{"compound": "ScCuS2", "space_group": "P3m1", "system": "-2.4% uniaxial strain along [0001], other dimensions held", "method": "PBEsol0", "calculated minimum direct band gap [eV]": 3.316, "lab value": "unstrained ScCuS2 (P3m1): smallest direct gap = 2.3 eV (optical absorption)"}
{"compound": "ordered ZnS0.6Se0.4", "space_group": "#160", "system": "under 2 GPa", "method": "hybrid DFT (HSE06)", "calculated minimum direct band gap [eV]": 2.852}
{"compound": "Al2ScYO6", "space_group": "#121", "method": "hybrid DFT (HSE06)", "calculated minimum direct band gap [eV]": 4.698}
{"compound": "Nb2KRbO6", "space_group": "#123", "system": "+0.8% uniaxial strain parallel to [001]", "method": "DFT (PBEsol)", "calculated minimum direct band gap [eV]": 1.528}